DFT results

formula & space group & case & method & remark & result & measured \\
\hline
Al$_{4}$Ir$_{3}$Pt & Im$\bar{3}$m, cubic & - & MACE-MPA-0 (machine-learned potential) & doubtful: the cell is unstable against strain in DFT & K$_{0}$ 241 GPa & - \\
TiHf$_{2}$SiO$_{8}$ & P2/m, monoclinic & P = 6 GPa & SCAN0 & - & calculated bandgap 4.89 eV & - \\
Ga$_{3}$Rh$_{2}$RuSc$_{3}$ & P$\bar{6}$2m, hexagonal & - & LDA & doubtful: it includes the strain energy of another functional's geometry & enthalpy of formation -0.81 eV/atom & - \\
PtRuCaSi$_{2}$ & I$\bar{4}$m2, tetragonal & - & r2SCAN & - & average volume per atom 16.9 Å^3/atom & - \\
PtNa$_{2}$C$_{6}$N$_{6}$ & P$\bar{3}$1m, trigonal & +0.5% isotropic strain within the (0001) plane & HSE06 & - & conduction-band effective mass 3.40 m0 & - \\
CuSrSi$_{2}$ & Cmcm, orthorhombic & - & r2SCAN & - & average volume per atom 19.2 Å^3/atom & - \\
Ni$_{6}$CoFe & Cmcm, orthorhombic & +0.5% isotropic strain within the (010) plane & r2SCAN & - & average volume per atom 10.8 Å^3/atom & - \\
Ga$_{3}$La$_{4}$ & R$\bar{3}$, rhombohedral & - & r2SCAN & - & calculated bandgap 0.00 eV & - \\
pyrochlore Ta$_{2}$Ca$_{2}$O$_{7}$ & - & (001)-plane biaxial strain: +2%, cell clamped out of plane & r2SCAN & - & directional harmonic mean hole mass ⟨1/m$_{h}$*⟩⁻¹ 1.797 m0; total energy per atom referenced to zero strain 11.46 meV atom⁻¹; half-trace of the in-plane stress tensor (compression negative) 7.228 GPa & - \\
ZrHf$_{2}$GeO$_{8}$ & C2/m, monoclinic & - & CAM-B3LYP & - & calculated minimum vertical band gap 7.226 eV & - \\
Ir2CoPdSi2 & P3m1 & -3% biaxial strain in the (0001) plane & optB88-vdW & - & magnetic moment per atom 0.12 μB/atom & - \\
C2H2N6O4 & P21/c & at 2 GPa & r²SCAN+D3(BJ) & doubtful: two programs disagree under rVV10 & conduction-band effective mass 6.09 m0 & - \\
BaLa2PbO6 & R-3 & - & r2SCAN & - & median optical excitation energy 7.862 eV & - \\
Na₂ScSbSe₂S₂ & No. 10 & - & PBEsol & doubtful & conduction-band effective mass 0.70 m0 & - \\
Ge$_{2}$Ga$_{2}$S$_{5}$ & P$\bar{3}$m1, trigonal & -3.6% isotropic strain within the (0001) plane & r²SCAN+rVV10 & - & lattice strain perpendicular to the (0001) planes 2.930 % & - \\
C13H11Br2N2Sb & Cm & at 2 GPa & r2SCAN & doubtful: two programs disagree under PBEsol & lattice parameter a 7.447 Å; b lattice parameter 16.41 Å; relative volume change -15.16 % & C13H11Br2N2Sb (Cm): a = 7.781, b = 16.546, c = 5.573 Å (single crystal, 120 K, single-crystal X-ray diffraction, on the paper's own axes) \\
triclinic Al₂SSeTe & P1, no. 1 & P1 order with 52% unlike pairs & PBEsol & doubtful: it relaxed to a cell whose proportions differ from the given one's by over 8% & enthalpy of formation -0.71 eV/atom & - \\
Al$_{3}$Pd$_{2}$Y & P6/mmm, hexagonal & - & PBEsol & - & enthalpy of formation -0.87 eV/atom & - \\
C$_{2}$N$_{2}$S$_{3}$ & Pnma, orthorhombic & P = 6 GPa & GW (G₀W₀@PBEsol) & - & calculated minimum vertical band gap 4.011 eV & - \\
ordered Ba$_{3}$As$_{1.5}$P$_{0.5}$ & Cm, monoclinic & - & HSE06 & - & calculated bandgap 0.71 eV & - \\
BeZnTe2 & P-4m2 & - & PBEsol & - & static ε$_{r}$ 10.0 & - \\
Y2TiMoCSi2 & Cm & - & HSE12+SOC & - & DOS near E$_{F}$ (about ±0.2 eV) 0.267 states/eV per atom & - \\
GaSr$_{2}$P$_{2}$O$_{8}$F$_{2}$ & P2$_{1}$/c, monoclinic & (001)-plane biaxial strain: +1.5%, cell clamped out of plane & HSE06 & - & total energy per atom referenced to zero strain 3.308 meV atom⁻¹; half-trace of the in-plane stress tensor (compression negative) 2.612 GPa & - \\
Zn$_{2}$PdAgTi$_{8}$ & I4/mmm, tetragonal & uniaxial [001] strain of +0.5% & PET-MAD-S 1.6 (machine-learned potential) & doubtful: it relaxed to a cell whose proportions differ from the given one's by over 8% & total energy per atom referenced to zero strain 0.099 meV atom⁻¹; axial stress under uniaxial loading (tensile positive) 0.257 GPa & - \\
Al$_{5}$RuCuCo$_{2}$Pt & Cm, monoclinic & uniaxial [010] strain of -1.5% & SevenNet-l3i5 (machine-learned potential) & - & total energy per atom referenced to zero strain 1.447 meV atom⁻¹; axial stress under uniaxial loading (tensile positive) -2.155 GPa & - \\
AgCu$_{2}$Ti$_{3}$S$_{8}$ & R$\bar{3}$m, rhombohedral & - & r2SCAN & - & enthalpy of formation -1.06 eV/atom & - \\
Co$_{2}$BaSi & P6$_{3}$/mmc, hexagonal & - & rMS-RPBEl & - & DOS near E$_{F}$ (about ±0.2 eV) 0.626 states/eV per atom; spin polarisation near the Fermi level -4.54 %; maximum local spin moment 1.414 μ_B & - \\
ZnNi$_{2}$Co & P4/mmm, tetragonal & - & PET-OMat-S (machine-learned potential) & - & lowest optical-branch frequency at the BZ center (negative for an imaginary mode) 154.1 cm^-1 & - \\
Mn$_{2}$B & I4/mcm, tetragonal & P = 6 GPa & r2SCAN & - & DOS near E$_{F}$ (about ±0.2 eV) 0.763 states/eV per atom & - \\
ordered Sn$_{3.5}$Si$_{0.5}$Pb$_{3}$ & R3m, rhombohedral & - & r2SCAN & - & density 6.758 g cm⁻³; mean nearest-neighbour (NN) spacing 2.843 Å; lattice parameter a 4.687 Å; lattice constant c 81.44 Å; ⟨d⟩ from the Pb site to its 4 NNs 2.921 Å & - \\
Sn$_{5}$MgO$_{6}$ & P4mm, tetragonal & - & LDA & doubtful: it includes the strain energy of another functional's geometry & enthalpy of formation -1.53 eV/atom & - \\
CaGeTe$_{2}$ & P4/mmm, tetragonal & - & PBEsol & - & average volume per atom 28.8 Å^3/atom & - \\